Simulation summary

r2SCAN predicts that Na2Fe3O8 (C2/m) has an atomic volume of 11.1 Å3/atom. r²SCAN+rVV10 predicts that TlCuFe2S4 (Fmm2) has an atomic volume of 25.3 Å3/atom. r2SCAN predicts that monoclinic chromium(II) sulfide has an atomic volume of 16.7 Å3/atom. Experimentally, CrS (P63/mmc) has a volume of 14.81 Å³/atom (diffraction). HSEsol predicts that Zn4TeS3 (I-42m) has a calculated electronic band gap of 2.63 eV. r²SCAN+U gives VCl2 (Pmma) a magnetization M of 0.00 Bohr magnetons per atom. PBE predicts that GaGeTe (R-3m) has a magnetization M of 0.00 Bohr magnetons per atom. r²SCAN+U gives ZnAlCrO4 (P-4m2) an E_f of -2.62 eV atom⁻¹. r²SCAN+U predicts that LiV2O4 (Imma) has a ρ of 4.07 g/cc and a formation energy ΔEcp relative to the most competing phases of 20 meV/atom.